According to the RPA on a reaction (on r²SCAN's orbitals, with some energies from r²SCAN), Ag2SiS3 (P21/c) (remark: with the correction of another form of a product) has an energy to give off solid S by the RPA of 0.44 eV per S atom.
At the r2SCAN meta-GGA level, K2NiF4-type ZrBa2O4 shows a density of 6.02 g/cm³, an energy above competing phases of -9 meV/atom and a cohesive energy of 6.40 eV/atom.
At the r2SCAN meta-GGA level, the (100) face of Al2TeS2 (I4_1md, No. 109) shows a surface energy of 0.59 J/m².
At the r²SCAN+rVV10 level, VRe2O9 (P4/ncc) shows a largest atomic moment of 0.67 μB, a magnetisation of 0.00 T and a lead of parallel spins over the best other order of -13 meV per magnetic atom.
According to r²SCAN+rVV10, ZrHfSeS5 (Pm, No. 6) has a shear modulus of 24 GPa and a Young's modulus of 60 GPa.
At the derived from r²SCAN and from AFQMC on cohesion (with the RPA's size correction) level, LiGe2N3 (Cmc2_1, No. 36) shows a cohesive energy by AFQMC per volume of 0.4081 eV/Å³.
Experiment gives Zn2MgO3 (alloy, P63mc) a band gap of 3.99 eV (film, optical transmission). At the HSE06 hybrid DFT level, Zn2MgO3 (Imm2, No. 44) shows a theoretical band gap of 3.23 eV.
At the G0W0 with the Bethe-Salpeter equation (from r²SCAN) level, inverse spinel In2MgO4 (Imma, No. 74) shows a theoretical optical gap by G0W0 and the Bethe-Salpeter equation of 3.31 eV, an energy of the lowest direct exciton by G0W0 and the Bethe-Salpeter equation of 3.31 eV and a theoretical binding energy of the exciton that the optical gap counts of 0.21 eV.
According to HSE06 hybrid DFT, HfCs2S3 (Cmcm, No. 63) has a theoretical least direct gap of 2.98 eV.
At the HSE06 hybrid DFT level, half-Heusler TiPtSn (F-43m) shows a theoretical least direct gap of 2.18 eV and a theoretical band gap with spin-orbit coupling of 1.25 eV.
When V5O9 (P-1) is measured, the volume is 10.09 Å³/atom (diffraction). According to r²SCAN+U, Magnéli phase V5O9 (P-1, No. 2) has a volume of 10.1 Å³ per atom.
At the PBEsol+DMFT at 600 K with a fixed double counting, paramagnetic level, Mn3ZnC (Pm-3m) shows a paramagnet's gap by DMFT of 0.0 eV, a largest instantaneous local moment along one axis by DMFT of 3.09 μB and a paramagnet's largest lasting local moment along one axis by DMFT of 2.71 μB.
According to r2SCAN meta-GGA, ZnHf2B2 (P-6m2, No. 187) has a net moment of 0.00 μB per atom.
At the G₀W₀@r²SCAN level, AlScO3 perovskite (Pnma, No. 62) (gap: G0W0) shows a theoretical least direct gap by G0W0, before the exciton of 7.84 eV.
According to r2SCAN meta-GGA, ScAlCO (R-3m) has a density of 3.58 g/cm³, an energy above competing phases of 15 meV/atom and a cohesive energy of 6.43 eV/atom.
According to r²SCAN+rVV10, MnCd2Te3 (P3m1, No. 156) has a volume of 33.4 Å³ per atom.
According to G₀W₀@r²SCAN, Sr2TeF2 (P-3m1, No. 164) has a theoretical excess of the least direct gap over the band gap by G0W0, before the exciton of 0.02 eV.
At the vdW-DF-cx level, Bi2Ge2Se5 (P-3m1, No. 164) shows an energy of formation of -0.32 eV per atom.
At the r2SCAN meta-GGA level, Th2TcAl3 (P63/mmc) shows a shear modulus of 60 GPa and a Young's modulus of 153 GPa.
According to PBEsol+DMFT at 600 K with a fixed double counting, paramagnetic, Ga5MnV (Cmmm, No. 65) has a paramagnet's gap by DMFT of 0.0 eV, a largest instantaneous local moment along one axis by DMFT of 2.91 μB and a paramagnet's largest lasting local moment along one axis by DMFT of 2.41 μB.
At the r2SCAN meta-GGA level, ilmenite-type VCuO3 (R-3, No. 148) shows a shear modulus of 38 GPa and a Young's modulus of 106 GPa.
At the r²SCAN+rVV10 level, LaGdO2 (R-3m) shows a shear modulus of 83 GPa and a Young's modulus of 206 GPa.
According to r2SCAN meta-GGA, the (112) face of CuNbSi (P4/nmm, No. 129) has a work function of 4.47 eV.
At the r2SCAN meta-GGA level, Al5Mn (R-3c, No. 167) shows a largest atomic moment of 3.08 μB, a magnetisation of 0.00 T, a size of the spin polarisation at Fermi level of 0.00 % and a lead of parallel spins over the best other order of -134 meV per magnetic atom.